Computed values

[LAK] tetragonal MoSi2, pressurized to 3 GPa: atomic volume = 13 A^3/atom [lab value: MoSi2 (I4/mmm) at ambient pressure: volume 13.42 Å³/atom (diffraction)]
[PET-OMat-S (machine-learned potential)] Ni2GeSi (space group Pmc21): atomic volume = 13 A^3/atom
[GGA-PBEsol] TlCsAs2F12 (space group P-1, #2), -1.2% (001) biaxial strain: atomic volume = 16 A^3/atom
[GGA-PBEsol] Hf2ZrO6 (space group P-3m1), at 5 GPa: atomic volume = 11 A^3/atom
[PET-MAD-S 1.6 (machine-learned potential)] Ti3Hf2N5 (space group I4/mmm, #139): atomic volume = 11 A^3/atom
[GGA-PBE] CuBiS2 (space group Pnma): atomic volume = 23 A^3/atom [lab value: volume 21.85 Å³/atom (diffraction)]
[PET-MAD-S 1.6 (machine-learned potential)] L10 PdZn (space group P4/mmm), +1.6% uniaxial strain along [001]: atomic volume = 14 A^3/atom [lab value: unstrained PdZn (P4/mmm): volume 14.06 Å³/atom (diffraction)]
[LDA] Y3BiO4Se2 (space group Amm2), +1% biaxial strain in the (010) plane: atomic volume = 17 A^3/atom